Computed values

trigonal AlGa3P4 (space group P3m1)
functional: r2SCAN meta-GGA
remark: without LO-TO splitting
highest Γ-point phonon frequency: 451 cm^-1

tetragonal Bi2Se3 (space group P-421c)
functional: r2SCAN meta-GGA
remark: without LO-TO splitting
highest Γ-point phonon frequency: 195 cm^-1
experiment: Bi2Se3 (rhombohedral alpha, R-3m): highest zone-centre phonon = 172 cm⁻¹ (single crystal, Raman spectroscopy)

AgCuAsO4 (space group I-4), +1.5% shear strain between [100] and [001]
functional: r2SCAN meta-GGA
remark: without LO-TO splitting
highest Γ-point phonon frequency: 790 cm^-1

tetragonal Rh3Sn (space group I4/mmm), -3% biaxial strain in the (100) plane, other dimensions held
functional: r2SCAN meta-GGA
remark: without LO-TO splitting
highest Γ-point phonon frequency: 258 cm^-1

CaLa2Se3 (space group P-3m1)
functional: HSE06 hybrid DFT
remark: without LO-TO splitting
highest Γ-point phonon frequency: 203 cm^-1

BaPtAl3 (space group I4mm), on the lattice of BaPtSi3
functional: MACE-MPA-0 (machine-learned potential)
remark: without LO-TO splitting
highest Γ-point phonon frequency: 337 cm^-1

trigonal CdSnTeO6 (space group P312)
functional: HSE06 hybrid DFT
remark: without LO-TO splitting
highest Γ-point phonon frequency: 708 cm^-1

trigonal In2Se (space group P-3m1)
functional: r2SCAN meta-GGA
remark: without LO-TO splitting
highest Γ-point phonon frequency: 119 cm^-1

orthorhombic Sc4GaN5 (space group Immm)
functional: HSE06 hybrid DFT
remark: without LO-TO splitting
highest Γ-point phonon frequency: 691 cm^-1

trigonal CsPbInCl6 (space group P312), -2.4% uniaxial strain along [11-20], other dimensions held
functional: MACE-MPA-0 (machine-learned potential)
remark: without LO-TO splitting
highest Γ-point phonon frequency: 255 cm^-1

cubic Li3Sb, +2.4% shear strain between [110] and [001]
functional: r2SCAN meta-GGA
remark: without LO-TO splitting
highest Γ-point phonon frequency: 353 cm^-1

tetragonal V2RhGa (space group P4/mmm)
functional: MACE-MPA-0 (machine-learned potential)
remark: without LO-TO splitting
highest Γ-point phonon frequency: 239 cm^-1

cubic Co2Si (space group Fm-3m), +1% biaxial strain in the (001) plane
functional: DFT (PBEsol)
remark: without LO-TO splitting
highest Γ-point phonon frequency: 428 cm^-1

monoclinic IBr (space group P21/c), at 2 GPa
functional: HSE06+D3(BJ)
remark: doubtful: it relaxed to a cell whose proportions differ from the given one's by over 8%; without LO-TO splitting
highest Γ-point phonon frequency: 249 cm^-1

1T-ZrS2 (space group P-3m1)
functional: rVV10
remark: without LO-TO splitting
highest Γ-point phonon frequency: 311 cm^-1
experiment: highest zone-centre phonon = 335 cm⁻¹ (Raman at room temperature)

monoclinic Sr2HgO2Cl2 (space group C2/m), +1% biaxial strain in the (001) plane, other dimensions held
functional: DFT (PBEsol)
remark: without LO-TO splitting
highest Γ-point phonon frequency: 596 cm^-1